crystal & space group & system & theory & remark & result & experiment \\
\hline
ordered W0.5Mo0.5S2 & Pmmn & two-dimensional crystal, 2 layers & GLLB-SC & - & theoretical bandgap 1.83 eV & W0.5Mo0.5S2 (alloy, P63/mmc): optical gap = 1.87 eV (1 layer, reflectance contrast at room temperature) \\
clinopyroxene magnesium metagermanate(0 0 1) & - & 10.3 Å film & HSEsol & - & electron affinity χ 4.17 eV & - \\
Bi3SbTe6 & Cm & two-dimensional crystal, 1 layer & PBEsol+D3(BJ) & - & E_vac − E_VBM 5.24 eV & - \\
ordered Hf0.5Zr0.5Br4 & P2 & point defect Se_{Br} (site 2 of 4), 1 in 32 & PBE+D3(BJ) & - & M_tot per cell 1 μ_B; highest spin magnetic moment among all atomic sites 0.455 μ_B & - \\
B27 titanium monosilicide(1 0 0) & - & 9.7 Å film & LDA & doubtful: it includes the strain energy of another functional's geometry & surface energy γ 2.80 J/m2 & - \\
Zr2SnGeO8 & P2/m & - & PBEsol & - & enthalpy of formation -2.59 eV per atom & - \\
PdTiSi2 & Pmn2_1 & neutral point defect Ti_{Si} (next to 4 Pd, 4 Si and 3 Ti), 32-atom cell, from the pure elements & PET-OMAD-S (machine-learned potential) & - & formation energy -0.27 eV & - \\
HfTi2SiO8 & C222 & - & HSE06 & - & theoretical bandgap 3.76 eV & - \\
GaBSb2(11-20) & P3m1 & 7.9 Å film & PBEsol & - & surface energy γ 0.43 J/m2 & - \\
NiPtTe2 & R3m & neutral point defect Ni_{Te} (next to 3 Ni), 28-atom cell, from the pure elements & PBEsol & - & formation energy 2.61 eV & - \\
Co3Ge2(11-20) & P-6m2 & 7.7 Å film & PBE & - & D(E) averaged from about 0.2 eV below to about 0.2 eV above EF 1.019 states/eV per atom; electron spin polarization in an energy window around EF -34.22 %; highest spin magnetic moment among all atomic sites 0.965 μ_B & - \\
ordered HgS0.5Se0.5 & P3m1 & - & PET-OMAD-S (machine-learned potential) & - & V/N 27.0 Å³/atom & - \\
ordered In0.5Al0.5N(11-20) & P3m1 & 6.7 Å film & HSE06 & - & theoretical lowest direct band-gap energy E_dir 2.130 eV & In0.5Al0.5N (alloy, wurtzite, P63mc): optical gap = 2.56 eV (film, sputtered on sapphire, degenerate n-type 10^20-10^21 cm-3, Burstein-Moss shifted) \\
CsGeBr2Cl(0 1 0) & Cm & 12.0 Å film & rSCAN & - & electron affinity χ 3.08 eV & - \\
NbW2Mo & Pmmm & - & PBEsol & - & unit-cell parameter a 3.172 Å; lattice parameter b 4.473 Å; lattice constant c 4.503 Å & - \\
SnNiCu2(0 1 0) & P2_1/m & 6.4 Å film & PBEsol & - & vacuum work function 4.73 eV & - \\
WZrCO & R3m & point defect Nb_{Zr}, 1 in 7 & PBE & - & D(E) averaged from about 0.4 eV below to about 0.4 eV above EF 0.321 states/eV per atom & - \\
Zr2HfN3 & P-3m1 & point defect C_{N} (next to 6 Zr), 16.7% C & PBEsol & - & unit-cell parameter a 3.222 Å; lattice constant c 7.888 Å; average distance from the dopant site to its 6 nearest neighbors 2.275 Å; ΔV_atom/V_atom 1.469 % & - \\
Al5GaAs5P & Pmm2 & - & PBE & - & static relative permittivity 12.1 & - \\
monoclinic AlGaO3(1 0 0) & - & 5.8 Å film & rSCAN & doubtful: it includes the strain energy of another functional's geometry & surface energy γ 0.78 J/m2 & - \\
FeNi & P-6m2 & - & PBE & - & magnetization M 1.57 μ_B/atom & Fe0.5Ni0.5 (alloy, Fm-3m): saturation moment per atom = 1.69 μB (experimental value quoted from Swartzendruber et al.) \\
HfN & P63/mmc & (10-10) surface, 5.4 Å film & RPBE & doubtful: it includes the strain energy of another functional's geometry & surface energy γ 2.01 J/m2 & - \\
β-tin(1 1 0) & I4_1/amd & 10.3 Å film & PBEsol & - & average nearest-neighbor distance ⟨dNN⟩ 2.966 Å; film thickness (nucleus to nucleus) 8.079 Å; minimum nearest-neighbour distance 2.949 Å & - \\
ordered Ga0.5Al1.5O3 & Cm & neutral point defect Va_{O} (site 2 of 6), 30-atom cell & PBE & - & average outward relaxation of the first-neighbor shell around the defect -0.026 Å; maximum atomic displacement in the host lattice 0.184 Å & - \\